First-principles data

Ga3In5 [Pmmm] | LDA (VWN) | density of states within about 0.2 eV of the Fermi level 0.427 states/eV per atom
As4S3Te3 [C2/m], at the lattice parameters of Sb4S3Te3 | PBE+D3(BJ) (remark: doubtful) | density of states within about 0.2 eV of the Fermi level 0.118 states/eV per atom
Sn4SiGe5 [Imm2] | LDA (remark: doubtful) | density of states within about 0.2 eV of the Fermi level 0.081 states/eV per atom
In2EuSi2 [P4mm], +2.4% axial strain in the [001] direction | r2SCAN (remark: doubtful) | density of states within about 0.2 eV of the Fermi level 0.403 states/eV per atom | spin polarisation near the Fermi level 61.85 %
AlCoTaTi [Pmmm], +1.12% [001]/[100] shear strain | PBEsol | density of states within about 0.2 eV of the Fermi level 1.049 states/eV per atom | mean Fermi velocity 3.393 10⁵ m/s
AuGaSeTe [P-6m2] | PBE+D3(BJ) | density of states within about 0.2 eV of the Fermi level 0.395 states/eV per atom
NbTiO4 [I-4m2], under biaxial strain of +1.6% in the (001) plane | PW91 | density of states within about 0.2 eV of the Fermi level 0.574 states/eV per atom | spin polarisation near the Fermi level 65.40 % | largest spin moment on one atom 0.390 μB
NbHfLaNaO6 [F-43m] | PBE | density of states within about 0.2 eV of the Fermi level 0.278 states/eV per atom
AgNiAl2 [R3m] | PBE | density of states within about 0.2 eV of the Fermi level 0.496 states/eV per atom | mean Fermi velocity 5.272 10⁵ m/s | Drude plasma energy (mean over directions) 6.161 eV | Drude plasma energy (in the basal plane) 6.047 eV | Drude plasma energy (along c) 6.383 eV | resistivity times mean free path, ρλ (mean over directions) 9.505 10⁻¹⁶ Ω m²
Sr3RbAsSe2 [P4/mmm], under biaxial strain of -3% in the (001) plane | vdW-DF-cx | density of states within about 0.2 eV of the Fermi level 0.192 states/eV per atom | energy relative to the unstrained cell 18.48 meV/atom | mean in-plane stress, positive in tension -2.995 GPa
Pt6SnGeSi [P-6] | PBE+SOC | density of states within about 0.2 eV of the Fermi level 0.207 states/eV per atom
PtRhRu2 [P3m1] | revTPSS (remark: doubtful: the k-mesh, or the interpolation on it, may be too coarse) | density of states within about 0.2 eV of the Fermi level 1.205 states/eV per atom
beta-Co | r2SCAN | density of states within about 0.2 eV of the Fermi level 0.690 states/eV per atom | mean Fermi velocity 5.274 10⁵ m/s | spin polarisation near the Fermi level -64.30 % | largest spin moment on one atom 1.935 μB [measured: Co (cubic close-packed (fcc), nanocrystalline, Fm-3m): ordered moment = 1.8 μB (film, 21.6 nm, for Co, 300 K, SQUID magnetometry)]
TiGeSi [F222], under biaxial strain of +1% in the (001) plane | PBEsol | density of states within about 0.2 eV of the Fermi level 0.355 states/eV per atom | energy relative to the unstrained cell 2.261 meV/atom | mean in-plane stress, positive in tension 2.775 GPa
VMoTe4, isolated sheet | r2SCAN | density of states within about 0.2 eV of the Fermi level 0.560 states/eV per atom
C15 Mo2Zr, +1.6% axial strain in the [110] direction | LDA | density of states within about 0.2 eV of the Fermi level 0.567 states/eV per atom
WNbAl6 [C2/m], at 8 GPa | r2SCAN | density of states within about 0.2 eV of the Fermi level 0.365 states/eV per atom
MoZr2HfN4 [Pmm2] | MS2 | density of states within about 0.2 eV of the Fermi level 0.343 states/eV per atom
MoTaS2Te2 [P-6m2], -1.6% axial strain in the [0001] direction | LDA | density of states within about 0.2 eV of the Fermi level 0.661 states/eV per atom | energy relative to the unstrained cell 1.402 meV/atom | uniaxial stress, positive in tension -1.066 GPa
PdPtTe2Se2 [P2/m], on the lattice of PdNiTe2Se2 | r2SCAN | density of states within about 0.2 eV of the Fermi level 0.396 states/eV per atom
Nb3Hf2N5 [R-3m] | PBEsol | density of states within about 0.2 eV of the Fermi level 0.390 states/eV per atom
InPd2Sb [Pmma] | r2SCAN | density of states within about 0.2 eV of the Fermi level 0.434 states/eV per atom
rock-salt TiC [Fm-3m], at 4 GPa | PBE | density of states within about 0.2 eV of the Fermi level 0.148 states/eV per atom
AlAgTi2 [P4/mmm], at the lattice parameters of Ti2RuAl | PBEsol | density of states within about 0.2 eV of the Fermi level 1.172 states/eV per atom | mean Fermi velocity 1.750 10⁵ m/s
Si5C3Ge2 [I-4m2], ε_biax = +1.6% in the (001) plane, all other strains zero | PBEsol | density of states within about 0.2 eV of the Fermi level 0.203 states/eV per atom | mean in-plane stress, positive in tension 4.309 GPa
FeB-type TiSi, -3.6% axial strain in the [010] direction | PW91 | density of states within about 0.2 eV of the Fermi level 0.358 states/eV per atom
AlMn3Ge [Pm-3m], pressurized to 10 GPa | r2SCAN | density of states within about 0.2 eV of the Fermi level 0.541 states/eV per atom | spin polarisation near the Fermi level -8.50 % | largest spin moment on one atom 3.620 μB
Al5CuNbTi [P4/mmm], under biaxial strain of +1% in the (001) plane | r2SCAN | density of states within about 0.2 eV of the Fermi level 0.722 states/eV per atom | energy relative to the unstrained cell 2.587 meV/atom | mean in-plane stress, positive in tension 2.705 GPa
RuPd [P4/mmm] | LDA | density of states within about 0.2 eV of the Fermi level 1.556 states/eV per atom | mean Fermi velocity 3.751 10⁵ m/s
Nb2S3Se [P3m1], under biaxial strain of +2% in the (0001) plane | PBE+D3(BJ) | density of states within about 0.2 eV of the Fermi level 0.919 states/eV per atom | energy relative to the unstrained cell 9.821 meV/atom | mean in-plane stress, positive in tension 4.163 GPa
Ta2NbSi6 [C222], +3% biaxial strain in the (001) plane, other dimensions held | PBEsol | density of states within about 0.2 eV of the Fermi level 0.361 states/eV per atom | energy relative to the unstrained cell 33.72 meV/atom | mean in-plane stress, positive in tension 11.85 GPa
TiAg2 [I4/mmm], at 9 GPa | AM05 | density of states within about 0.2 eV of the Fermi level 0.970 states/eV per atom | mean Fermi velocity 3.981 10⁵ m/s